In2Ga3AlSb3As3 in Cm was studied in r2SCAN+rVV10 (remark: doubtful: it includes the strain energy of another functional's geometry), where its mixing energy relative to In2Ga3AlAs6 and In2Ga3AlSb6 in the Cm structure equals 24.33 meV per atom.

Within PET-MAD-S 1.6+D3(BJ) (machine-learned potential), the (010) surface of Sb2SeTe2 in Cm (4.2 Å film) is found to have a γ_surf of 0.26 J/m2.

Li8Cd4SnPd3 in Pm-3m, No. 221 was studied in LAK, where its density of states within about 0.4 eV of the Fermi energy equals 0.256 states/eV per atom.

BaCdO2 in P4/mmm, No. 123 was studied in MACE-MPA-0 (machine-learned potential), where its Hill shear modulus equals 34.68 GPa, its Young's modulus E in the Hill approximation equals 90.33 GPa, its mixing energy relative to BaO and CdO in the Fm-3m structure equals 173.7 meV per atom, its νH equals 0.302, its aggregate compressional wave velocity VP equals 4.340 km s⁻¹ and its speed of sound (shear waves, polycrystal) equals 2.310 km s⁻¹.

B2CSe in R3m, No. 160 was studied in GGA-PBE (remark: doubtful: it includes the strain energy of another functional's geometry), where its heat of formation equals 0.23 eV per atom.

Within rVV10, a two-dimensional (2D) nanosheet of CoCrS2Br2 in Pmm2, No. 25 (1 layer) is found to have a mean nearest-neighbor separation of 2.379 Å, a vertical distance between the top and bottom atoms of 5.597 Å, a lattice parameter a of 3.488 Å and a lattice parameter b of 4.630 Å.

Within PBE0@PBE, a two-dimensional (2D) nanosheet of GaSe is found to have a CBM depth below vacuum of 2.99 eV.

IrNiSi2 in Pmn21 was studied in DFT-LDA, where its density of states within about 0.4 eV of the Fermi energy equals 0.217 states/eV per atom.

Within PW91, the KFe2As2 (101) surface in I4/mmm, No. 139 (3.6 Å film) is found to have a work function of 4.27 eV.

Within PET-OMAD-S (machine-learned potential), RuCuAl4 in P4/mmm, No. 123 is found to have an elastic modulus C44 of 41.83 GPa, a νH of 0.335, an aggregate compressional wave velocity VP of 5.777 km s⁻¹, a speed of sound (shear waves, polycrystal) of 2.879 km s⁻¹ and a Debye temperature from elastic constants of 380.5 K.

corundum-type In2O3 in R-3c, No. 167 was studied in HSE06@PBE, where its theoretical Eg^dir equals 2.660 eV. Measurements on In2O3 (bixbyite, Ia-3) find a band gap of 2.93 eV.

Within HSE06@PBE, monoclinic HfO2 in P21/c is found to have a theoretical maximum bandgap in the neighbourhood of the Fermi energy of 5.901 eV and a theoretical E_LUMO − E_HOMO of 5.901 eV. Experimentally, it has a band gap of 5.9 eV.